1. Fe3Zr2Ge in P63/mmc, -1.2% biaxial strain in the (0001) plane: DFT-LDA mean atomic volume 13.6 Å³ per atom
2. D023 Pd3Mn, spins alternating (110) planes: DFT (PBE) mean atomic volume 15.1 Å³ per atom [experiment: Pd3Mn (I4/mmm): volume 14.83 Å³/atom (diffraction)]
3. Hf3ZrN4 in C2/m, +3% uniaxial strain along [010]: r2SCAN meta-GGA mean atomic volume 11.8 Å³ per atom
4. ZnGeN2 in R3m: PBE+D3(BJ) mean atomic volume 11.7 Å³ per atom [experiment: ZnGeN2 (Pna21): volume 11.40 Å³/atom (diffraction)]
5. B11 TiAg in P4/nmm: DFT (PBE) mean atomic volume 17.2 Å³ per atom [experiment: TiAg (P4/mmm): volume 17.17 Å³/atom (diffraction)]
6. TiO2 in P3121, -0.75% uniaxial strain along [0001]: Buckingham (force field) mean atomic volume 21.4 Å³ per atom [experiment: unstrained TiO2 (P42/mnm): volume 10.41 Å³/atom (diffraction)]
7. CuCo in C2/m, -0.8% uniaxial strain along [100]: PET-OMat-S (machine-learned potential) mean atomic volume 11.3 Å³ per atom
8. Ag4AlVO6 in F222, +3% uniaxial strain along [010]: PET-OMat-S (machine-learned potential) mean atomic volume 12.7 Å³ per atom
9. VSn2 in Fddd: DFT (PBEsol) mean atomic volume 19.6 Å³ per atom [experiment: volume 20.24 Å³/atom (diffraction)]
10. Ba2FeNbO6 in P4/mmm, spins alternating (110) planes: DFT (PBE) mean atomic volume 13.7 Å³ per atom
11. ordered Ge0.625Si0.375 in P3m1, +1.6% uniaxial strain along [1-100]: SevenNet-0 (machine-learned potential) mean atomic volume 22.4 Å³ per atom
12. Al3Ga3AsP5 in P1, at 2 GPa: GFN1-xTB (tight binding) mean atomic volume 21.4 Å³ per atom
13. ordered PbS0.25Se0.75 in P4/mmm: r2SCAN+rVV10 mean atomic volume 28.4 Å³ per atom
14. BiSc3O6 in R3, +1.5% uniaxial strain along [0001]: MACE-MPA-0 (machine-learned potential) mean atomic volume 13.2 Å³ per atom
15. ordered MgS0.5Te0.5 in P3m1: DFT (PBEsol) mean atomic volume 27.6 Å³ per atom
16. Sr3AsSb in Pm-3m: DFT (PBEsol) mean atomic volume 38.3 Å³ per atom
17. Al6GaAs5Sb2 in R3m, -1.6% biaxial strain in the (0001) plane: PET-OMat-S (machine-learned potential) mean atomic volume 24.8 Å³ per atom
18. Cs2PbCl3I3 in R3m: DFT (PBEsol) mean atomic volume 39.0 Å³ per atom
19. TaTiSi2 in Pmm2: PET-OMat-S (machine-learned potential) mean atomic volume 15.4 Å³ per atom
20. marcasite-type FeSe2: TPSS (remark: doubtful) mean atomic volume 16.6 Å³ per atom [experiment: volume 16.48 Å³/atom (50 K, diffraction)]
21. AlB2-type ScB2, at 3 GPa: DFT-LDA mean atomic volume 9.4 Å³ per atom [experiment: ScB2 (P6/mmm) at ambient pressure: volume 10.08 Å³/atom (diffraction)]
22. NiMo in P4/mmm: PET-OMat-S (machine-learned potential) mean atomic volume 13.1 Å³ per atom
23. ordered Ge0.25Si0.75 in Pm, -1.5% biaxial strain in the (001) plane: Tersoff (force field) mean atomic volume 20.2 Å³ per atom
24. ordered Ge0.25Si0.75O2 in P3, +0.8% uniaxial strain along [0001]: DFT (PBEsol) mean atomic volume 16.3 Å³ per atom